Calculated properties

With r2SCAN, we obtain for zinc blende AlN (under 1.5 GPa) a cell volume per atom of 10 Å3/atom. In experiments on AlN (P63mc) at ambient pressure, the volume is 10.43 Å³/atom (diffraction).
Calculations on RbCs2K2F5 in C2/m with PET-MAD-S 1.6 (machine-learned potential) yield a cell volume per atom of 23 Å3/atom.
Calculations on monoclinic Ag2PbSiS2Se2 in C2 with r2SCAN yield a cell volume per atom of 24 Å3/atom.
With GAM, we obtain for hexagonal ZrNb2N3 in P-6m2 a cell volume per atom of 11 Å3/atom.
With r2SCAN, we obtain for tetragonal BaLa2ZnTe5 in I4/mcm a cell volume per atom of 34 Å3/atom.
With r²SCAN+SOC, we obtain for orthorhombic Ca2Ga2In in Immm a cell volume per atom of 25 Å3/atom.
With GFN1-xTB (tight binding), we obtain for 3R graphite (C) (under 4 GPa) a cell volume per atom of 8 Å3/atom. When C (R-3m) at ambient pressure is measured, the volume is 8.74 Å³/atom (diffraction).
With HSE06, we obtain for trigonal InAl3P3As in P3m1 a cell volume per atom of 22 Å3/atom.